Simulation summary

Q: What does HSE06 give for KCuSe (P63/mmc)?
A: The theoretical band gap is 1.4 eV.

Q: What does PBEsol0 give for tetragonal MgLi2SnS4 (No. 121)?
A: The theoretical band gap is 4.0 eV.

Task: estimate the rMS-RPBEl result for monoclinic ZrW2MoC4 (No. 12).
Answer: theoretical band gap 0.0 eV

Q: What does HSE06 give for CuGeSiP3 (Cm)?
A: The theoretical band gap is 0.0 eV.

Task: estimate the LDA result for cubic Pt7Si (No. 225).
Answer: theoretical band gap 0.0 eV

Q: What does PBEsol give for tetragonal YUO4 (No. 123) (+0.8% biaxial strain in the (001) plane) (remark: doubtful)?
A: The theoretical band gap is 0.0 eV.

Q: What does r²SCAN+rVV10 give for monoclinic IrTaO4 (No. 13)?
A: The theoretical band gap is 0.8 eV.

Q: What does PBEsol give for tetragonal Ti2Mo2Ru (No. 139) (-2.4% uniaxial strain along [100])?
A: The theoretical band gap is 0.0 eV.

Q: What does B3LYP give for orthorhombic Ba2La2S5 (No. 46)?
A: The theoretical band gap is 3.5 eV.

Q: What does HSE12s give for InBN2 (P-6m2)?
A: The theoretical band gap is 0.0 eV.

Q: What does PBEsol+SOC give for Mo3Ta5 (P4/mmm)?
A: The theoretical band gap is 0.0 eV.

Task: estimate the HSE06 result for Ba2MnP2O8 (C2/m) (+1.6% biaxial strain in the (001) plane, other dimensions held).
Answer: theoretical band gap 3.6 eV

Q: What does LDA give for Ag2CdGeTe4 (I-42m)?
A: The theoretical band gap is 0.0 eV.

Q: What does HSE06 give for NiGeS3 (P-31m)?
A: The theoretical band gap is 0.0 eV.

Q: What does PBEsol give for tetragonal TaAgCu (No. 129) (-1.5% uniaxial strain along [100])?
A: The theoretical band gap is 0.0 eV.

Q: What does r²SCAN0 give for rhombohedral BiFeO3 (No. 161) (+1.8% shear strain between [1-100] and [11-20])?
A: The theoretical band gap is 4.8 eV.

Task: estimate the r2SCAN result for Mn4GeTe5 (R-3m) (remark: not the ground state).
Answer: theoretical band gap 0.0 eV

Task: estimate the HSE06 result for orthorhombic MnCd7SeTe7 (No. 25).
Answer: theoretical band gap 1.5 eV

Task: estimate the HSE06+D3(BJ) result for As2Te3 (C2/m) (remark: doubtful: a label or description may not fit the structure that was computed).
Answer: theoretical band gap 0.5 eV
Measurements on As2Te3 (amorphous) find an optical gap of 0.83 eV (300 K, liquid quenched).

Q: What does r2SCAN give for tetragonal Sr3NiN2O (No. 123)?
A: The theoretical band gap is 1.0 eV.

Task: estimate the r²SCAN+D3(BJ) result for monoclinic Bi2Sb4SeTe8 (No. 8) (+3.6% biaxial strain in the (001) plane, other dimensions held).
Answer: theoretical band gap 0.4 eV

Q: What does vdW-DF3-opt1 give for rhombohedral MgLa2SiO6 (No. 148) (-3.6% biaxial strain in the (0001) plane)?
A: The theoretical band gap is 3.7 eV.

Q: What does rev-vdW-DF2 give for triclinic H3CdSBr3 (No. 1) (on the lattice of H3CdSI3)?
A: The theoretical band gap is 2.5 eV.

Q: What does r2SCAN give for orthorhombic Nb2CoNi3 (No. 65)?
A: The theoretical band gap is 0.0 eV.

Task: estimate the GW (G0W0 from HSE06) result for alpha-nitrogen (N) (started as P213).
Answer: theoretical band gap 14.1 eV
Experiment gives N2 (Pa-3) an optical gap of 8.5 eV (film, 6 K, VUV absorption).

Q: What does HSE06 give for trigonal YFe2S6 (No. 162)?
A: The theoretical band gap is 0.0 eV.

Q: What does HSE06 give for Ni2AgPb (Fm-3m)?
A: The theoretical band gap is 0.0 eV.

Task: estimate the evGW@r²SCAN result for trigonal Ga2TeSe (No. 156) (P3m1 order with 0% unlike pairs).
Answer: theoretical band gap 1.7 eV
Experimentally, GaTe0.5Se0.5 (alloy, monoclinic, C2/m) has a band gap of 1.8 eV (nanostructure, photoluminescence).

Q: What does PBE0 give for AgVO3 (C2/m)?
A: The theoretical band gap is 3.6 eV.

Task: estimate the HSE06+D3 result for rhombohedral C3H12AlN (No. 160) (at 3 GPa).
Answer: theoretical band gap 6.8 eV

Task: estimate the HSE06 result for orthorhombic GaAlPAs (No. 25) (-1% biaxial strain in the (001) plane).
Answer: theoretical band gap 1.8 eV

Task: estimate the rVV10 result for NbMo3S7Se (P3m1).
Answer: theoretical band gap 0.0 eV